First-principles data

| Compound | Symmetry | Method | Volume [Å³ per atom] | measured |
|---|---|---|---|---|
| hexagonal BeZrB | P6₃/mmc | r2SCAN meta-GGA | 11.7 | - |
| PbP2O6 | C2 | r2SCAN meta-GGA | 15.9 | PbP2O6 (P21/c): volume = 13.91 Å³/atom (diffraction) |
| rhombohedral yttrium oxide chloride | R-3m | r2SCAN+rVV10 | 19.2 | YOCl (P4/nmm): volume = 16.75 Å³/atom (diffraction) |
| orthorhombic Ni₅LaP₃ | Cmcm | r2SCAN meta-GGA | 13.4 | volume = 13.62 Å³/atom (diffraction) |
| LaBiO2Te | I4mm | HSE06 hybrid DFT | 21.1 | - |
| KTl2 | Fd-3m | r2SCAN meta-GGA | 33.7 | - |
| cubic Al₃Tl₄Ge₃O₁₂I | P-43n | r2SCAN meta-GGA | 19.7 | - |
| tetragonal AlPdZr₄ | I422 | DFT (PBE) | 20.6 | - |
| rhombohedral Ca₃NaF₆ | R-3m | rev-vdW-DF2 | 16.2 | - |
| tetragonal SnAlNaS₄ | I-4 | r2SCAN meta-GGA | 25.7 | - |
| hexagonal NbKO₂ | P6₃/mmc | r2SCAN+rVV10 | 12.5 | - |
| rhombohedral ordered Ba₀.₅Sr₀.₅O | R-3m | HSE06 hybrid DFT | 18.7 | - |